DFT results

Calculations on Cs2KMnF6 (Fm-3m) with vdW-DF-cx yield a lattice constant a of 9.043 Å. As measured, Cs2KMnF6 (Fm-3m) has a = 9.067 Å (single crystal, single-crystal X-ray diffraction).
Calculations on jamesonite (FePb4Sb6S14) with PBE0 yield a lattice constant a of 4.093 Å, a b-axis lattice constant of 19.463 Å, a c-axis length of 15.782 Å and a unit-cell angle β of 92.27 degrees.